First-principles data

## Au2CdGeS4 (space group Pmn2_1)
r2SCAN results
mean electron effective mass: 0.49 electron masses

## Ba2BiTaO6 (space group C2/m)
PBEsol results
remark: without LO-TO splitting
highest zone-center phonon frequency: 761 cm⁻¹

## CdInGaGeN4 (space group I-4)
r2SCAN results
mean electron effective mass: 0.11 electron masses

## indium(II) sulfide (space group Pnnm), +1.5% axial strain in the [100] direction
TASK results
remark: doubtful
hole mass (harmonic mean over directions): 0.832 m_e

## wurtzite cadmium(II) telluride (space group P6_3mc)
vdW-DF3-opt2 results
calculated band gap: 0.54 eV
expt.: CdTe (P63mc): band gap = 1.47 eV (film, UV-Vis absorption)

## Sc6CuGa2 (space group P-62m)
r2SCAN results
lattice constant a: 7.866 Å
lattice constant c: 3.490 Å
density: 4.198 g/cm³
mean distance to the nearest neighbour: 2.844 Å

## Ba2HfGeO6 (space group P4/mmm)
r2SCAN results
mean electron effective mass: 0.32 electron masses

## CrRhNi2 (space group F222), biaxially strained by -2.4% in the (001) plane
PBEsol results
remark: doubtful: it relaxed to a cell whose proportions differ from the given one's by over 8%
density of states within about 0.4 eV of the Fermi level: 1.187 states/eV per atom
largest spin moment on one atom: 1.305 μB
mean in-plane stress, positive in tension: -9.693 GPa

## C4H11NO2Se (space group Pmn21)
rVV10 results
formation energy: -0.25 eV per atom

## Nb11W (space group Immm), +1.5% axial strain in the [010] direction
HSE06 results
calculated band gap: 0.00 eV

## Ti6MnCo (space group I4/mmm), under 1.5 GPa
r2SCAN results
lattice constant a: 4.201 Å
lattice constant c: 13.48 Å
density: 5.599 g/cm³
mean distance to the nearest neighbour: 2.622 Å
shortest distance from Mn to its first shell of neighbours: 2.558 Å
longest distance from Mn to its first shell of neighbours: 2.558 Å

## PbHg3S3Te (space group R3m)
PBEsol+D3 results
remark: doubtful: it includes the strain energy of another functional's geometry
formation energy: -0.24 eV per atom

## CoIn2PbO6 (space group R3)
r2SCAN results
volume: 12.6 Å³ per atom

## Co4PdFe (space group Pmm2)
MACE-MPA-0 (machine-learned potential) results
bulk modulus: 168 GPa

## BaFeTeO6 (space group P312)
HSE06 results
mean electron effective mass: 1.47 electron masses

## FrMnAs (space group P4/nmm)
PBEsol results
bulk modulus: 7 GPa

## HfRhPb (space group Pnma), +1.5% strain along the [100] axis, no transverse cell relaxation
MACE-MPA-0 (machine-learned potential) results
energy relative to the unstrained cell: 1.606 meV/atom
uniaxial stress, positive in tension: 1.667 GPa

## Cu5Zn4Pb (space group P4/mmm)
PBEsol results
lowest optical phonon at the zone centre (negative if imaginary): 34.76 cm⁻¹

## MgZnPbMnO6 (space group R3)
r2SCAN results
net magnetic moment: 0.30 μB per atom

## C6H2B2Cl2Se4 (space group P-1), under 2 GPa
DD-RSH-CAM results
calculated smallest direct gap: 4.766 eV

## ferroelectric lithium metaniobate
HSE06@PBE results
calculated band gap: 5.45 eV
expt.: optical gap = 3.85 eV (optical absorption)

## CsNaMnH6 (space group F-43m)
TASK results
calculated band gap: 4.18 eV

## Ta2CrCo (space group P4/mmm)
optB86b-vdW results
volume: 14.3 Å³ per atom

## Zr8Ir5RhFe2 (space group Cm)
PBEsol results
density of states within about 0.4 eV of the Fermi level: 0.759 states/eV per atom